MnCdSeTe [Cm] by hybrid DFT (HSE06) => calculated band gap 1.58 eV
Al4PSb2As [Pmm2] by GW (G₀W₀@PBE) => calculated band gap 1.27 eV
AlGa₂P₃ [Cc] by HSE06@PBE => calculated band gap 2.28 eV
orthorhombic palladium monogermanide by AM05 => calculated band gap 0.00 eV
MoWS₃Te [P3m1], biaxially strained by -1.5% in the (0001) plane by PBE0@PBE => calculated band gap 1.60 eV
TiZrBa₂O₆ [Pmm2] by DFT (PBEsol) => calculated band gap 2.38 eV; vs experiment: TiZrBa2O6 (alloy, Pm-3m): band gap = 3.3 eV (diffuse reflectance)
SiGe [P6̄m2] by DFT (PBE) => calculated band gap 0.33 eV; vs experiment: Si0.5Ge0.5 (alloy, amorphous): optical gap = 1.45 eV (film, hydrogenated a-Si,Ge:H, about 50 at.% Ge, glow discharge, Tauc plot)
HgZn₃Se₄ [Pm] by HSE06@PBE => calculated band gap 1.46 eV